First-principles data

Q: What does DFT-r2SCAN give for Cl5 Cs4 Tl1 [No. 79]?
A: The heat of formation is -2.03 eV atom⁻¹.

Task: estimate the mTASK result for Bi1 K2 Na1 [No. 216].
Answer: electron effective mass m* 0.24 m_0

Task: estimate the r2SCAN+D3(BJ) result for ZrSn3Se8 [P2/m].
Answer: mass density 5.696 g/cm^3, mean nearest-neighbor separation 2.700 Å, unit-cell parameter a 6.646 Å, lattice parameter b 3.810 Å, unit-cell parameter c 12.42 Å and cell angle beta (conventional cell) 90.96 deg

Task: estimate the rigid-ion Morse (force field) result for Ca1 O2 Zn1 [No. 63] (remark: without LO-TO splitting).
Answer: highest phonon wavenumber at q = 0 (without LO–TO splitting) 763 cm^-1

Q: What does DFT-PBEsol give for ReAlSi [P4/nmm]?
A: The cell volume per atom is 13.5 Å3/atom.

Task: estimate the r2SCAN+rVV10 result for L21 MnCo$_2$Al (-0.8% equibiaxial strain in (001)).
Answer: density of states N(E) averaged over approximately E$_F$ ± 0.2 eV 0.540 states/eV per atom, mean Fermi velocity ⟨v$_F$⟩ 1.873 10⁵ m/s, spin polarisation near the Fermi level 38.75 %, maximum spin magnetic moment on a single atom 2.878 μ_B, E(ε) − E(0) 1.212 meV atom⁻¹ and average in-plane stress (tensile positive) -2.263 GPa

Q: What does DFT-PBEsol give for As1 Sc2 Se1 [No. 194] (fixed Sc$_2$AsTe cell)?
A: The room-temperature resistivity is 35.2 μΩ-cm.

Q: What does DFT (LDA) give for C2 Si1 Zr1 [No. 156] (remark: doubtful: it includes the strain energy of another functional's geometry)?
A: The heat of formation is 0.00 eV atom⁻¹.

Q: What does vdW-DF-cx give for Ba4 Br1 Sb1 Te2 [No. 139]?
A: The cell volume per atom is 41.5 Å3/atom.

Task: estimate the HSE12s+SOC result for Cd5 S1 Se2 Te2 [No. 160].
Answer: theoretical VBM–CBM gap 0.00 eV

Task: estimate the DFT-PBEsol result for Cd1 Cu2 Ge1 S2 Se2 [No. 1].
Answer: B$_0$ 72 GPa

Task: estimate the DFT-r2SCAN result for Au1 Zn1 Zr1 [No. 194].
Answer: room-temperature resistivity 26.5 μΩ-cm

Task: estimate the PET-OMAD-S (machine-learned potential) result for Au2 Mg2 P4 Sr3 [No. 164].
Answer: heat of formation -0.96 eV atom⁻¹

Task: estimate the rVV10 result for S2 Sb2 Se1 [No. 166] (-2.25% equibiaxial strain in (0001)).
Answer: theoretical direct gap E$_g$,dir 0.379 eV
Experimentally, S2 Sb2 Se1 (alloy, Pnma) has a band gap of 1.42 eV (film, optical transmission).

Q: What does PET-MAD-S 1.6 (machine-learned potential) give for Mg1 S3 Te1 Zn3 [No. 156]?
A: The cell volume per atom is 22.5 Å3/atom.

Task: estimate the DFT-r2SCAN result for Bi1 Li1 Ru1 Zr1 [No. 216] (fixed LiZrRuSb cell).
Answer: theoretical direct gap E$_g$,dir 1.773 eV

Task: estimate the SevenNet-0 (machine-learned potential) result for Al1 Ga2 In1 P4 [No. 121].
Answer: heat of formation -0.43 eV atom⁻¹

Task: estimate the DFT-HSE06 result for Ge2 Si3 Sn1 [No. 119] ([001] axis strained uniaxially by -3.6%).
Answer: cell volume per atom 22.7 Å3/atom

Task: estimate the DFT-r2SCAN result for Y3GaN [Pm-3m].
Answer: unit-cell parameter a 4.736 Å, mass density 5.477 g/cm^3, mean nearest-neighbor separation 2.564 Å, shortest center-to-vertex distance in the Ga coordination polyhedron 3.349 Å and distance from gallium to the furthest atom in its first coordination sphere 3.349 Å

Task: estimate the DFT-HSE06 result for Ca2 Cl3 I3 In2 [No. 8].
Answer: theoretical VBM–CBM gap 3.61 eV

Task: estimate the DFT-PBEsol result for B1 Ga1 Ti3 [No. 63].
Answer: heat of formation -0.48 eV atom⁻¹

Q: What does DFT (LDA) give for Y2IrSi2 [P4/mbm]?
A: The cell volume per atom is 18.1 Å3/atom.

Q: What does AM05 give for Ga1 In1 P6 Y4 [No. 8] (remark: doubtful: it includes the strain energy of another functional's geometry)?
A: The heat of formation is -0.83 eV atom⁻¹.

Task: estimate the SevenNet-0 (machine-learned potential) result for O6 Sr2 Te1 Zn1 [No. 12].
Answer: B$_0$ 115 GPa

Q: What does DFT-PBEsol give for S1 Se1 Sr5 Te3 [No. 8]?
A: The heat of formation is -1.87 eV atom⁻¹.

Q: What does DFT-PBEsol give for O5 Sr1 Te1 Zn1 [No. 15]?
A: The cell volume per atom is 13.6 Å3/atom.

Task: estimate the DFT-r2SCAN result for Ca2BiNbO6 [C2/m].
Answer: electron effective mass m* 0.50 m_0

Task: estimate the MACE-MPA-0 (machine-learned potential) result for Zn2SnSiAsP3 [P1].
Answer: B$_0$ 73 GPa

Q: What does DFT-PBEsol give for Sr2Cu2HfSe5 [C2/m]?
A: The Voigt–Reuss–Hill shear modulus is 27.30 GPa, the Hill-averaged Young's modulus is 69.96 GPa, the ν (Hill average) is 0.281, the v$_L$ (polycrystal) is 3.718 km s⁻¹, the polycrystalline shear wave velocity is 2.050 km s⁻¹ and the Debye temperature from elastic wave velocities is 241.3 K.

Task: estimate the DFT (LDA) result for Co1 Cu1 P1 [No. 129].
Answer: density of states N(E) averaged over approximately E$_F$ ± 0.2 eV 0.768 states/eV per atom and maximum spin magnetic moment on a single atom 0.000 μ_B

Task: estimate the DFT-PBEsol result for Al1 Cu1 Pd1 Zr1 [No. 216].
Answer: density of states N(E) averaged over approximately E$_F$ ± 0.2 eV 0.403 states/eV per atom, mean Fermi velocity ⟨v$_F$⟩ 4.414 10⁵ m/s, Voigt–Reuss–Hill shear modulus 36.02 GPa, Hill-averaged Young's modulus 100.2 GPa, elastic modulus C$_{11}$ 182.8 GPa and elastic modulus C$_{12}$ 139.1 GPa

Task: estimate the DFT-HSE06 result for antiferrodistortive SrTiO$_3$ ([110], [001] shear strain component = +2.4%).
Answer: theoretical direct gap E$_g$,dir 3.351 eV, E(ε) − E(0) 2.545 meV atom⁻¹ and tangential stress 2.912 GPa
Experiment gives unstrained SrTiO3 (perovskite, I4/mcm) a band gap of 3.26 eV (single crystal, 3 K, optical absorption).